Calculated properties

PdMgF₆ in #225 was studied in SevenNet-l3i5 (machine-learned potential) (remark: without LO-TO splitting), where its highest Γ-point phonon frequency equals 624 1/cm.
wolframite-type magnesium molybdate in #13 (at 2 GPa) was studied in PBEsol, where its ε_s equals 15. As measured, MgMoO4 (C2/m) at ambient pressure has a static permittivity of 7 (polycrystal, microwave measurement).
SnRu₃Sc₂ in #65 was studied in HSE06, where its θ_D from the mean sound velocity equals 414.7 K.
Within r²SCAN+rVV10, W₂STe₃ in #164 (remark: without LO-TO splitting) is found to have a highest Γ-point phonon frequency of 385 1/cm.
LuHTeSe in #6 was studied in rVV10, where its calculated minimum direct band gap equals 1.179 eV.
Within r2SCAN, dititanium carbide in #58 (keeping the Sc₂C lattice) is found to have a density of states within about 0.2 eV of the Fermi energy of 0.858 states/eV per atom, an unscreened plasma energy averaged over polarisation directions of 3.287 eV and a bulk resistivity × MFP, directional mean of 13.13 10⁻¹⁶ Ω m².
Within rVV10, Ga₄Se₃S in #186 ((0001) in-plane biaxial strain of +1.2%) is found to have an E_strain of 2.282 meV per atom and an average in-plane normal stress (+ tensile, − compressive) of 1.195 GPa.
Within MACE-MPA-0 (machine-learned potential), YZrTe in P4/nmm is found to have an enthalpy of formation of -0.8 eV atom⁻¹.